Compound & Space group & Case & Method & Result & measured \\
\hline
alpha-MoNiO4 & - & (100) in-plane biaxial strain of +2.4%, no out-of-plane cell relaxation & r2SCAN & largest atomic spin magnetic moment 1.679 μ_B; strain energy per atom 13.61 meV per atom; average in-plane stress (tensile positive) 7.011 GPa & unstrained MoNiO4 (C2/m): ordered moment 1.45 μB (for Ni, 1.5 K, neutron powder diffraction) \\
BaV3O8 & C2/m & +2% biaxial strain in the (001) plane, other dimensions held & HSE06 & largest atomic spin magnetic moment 0.942 μ_B & - \\
monoclinic Pt3NiSrS5O3 & Cm & - & HSE06 & largest atomic spin magnetic moment 1.565 μ_B & - \\
monoclinic NiB2O4 & C2/c & UUDD spin arrangement & PBEsol+U & largest atomic spin magnetic moment 1.759 μ_B; energy relative to the FM-initialized state -0.273 meV per Ni atom & - \\